{"compound": "trigonal Te", "space_group": "P3_121", "system": "+0.75% biaxial strain in the (11-20) plane", "experiment": "unstrained Te (P3121): volume = 33.94 Å³/atom (diffraction)", "method": "DFT (LDA)", "volume [Å3/atom]": 32.4}